{"formula": "CdI2-type GeI2", "sg": "P-3m1", "case": "+0.75% biaxial strain in the (0001) plane", "xc": "HSE06 hybrid DFT", "computed energy band gap [eV]": 2.6, "experiment": "unstrained GeI2 (P-3m1): band gap = 2.59 eV (optical measurement)"}
{"formula": "α-GeTe", "sg": "R3m", "case": "-0.5% biaxial strain in the (0001) plane", "xc": "mBEEF", "computed energy band gap [eV]": 0.4, "experiment": "unstrained GeTe (R3m): optical gap = 0.5 eV"}
{"formula": "Cu6SnWSe7S", "sg": "R3m", "xc": "r2SCAN meta-GGA", "computed energy band gap [eV]": 0.4}
{"formula": "MgZnHg2SeTe3", "sg": "Pmm2", "xc": "r2SCAN meta-GGA", "computed energy band gap [eV]": 0.5}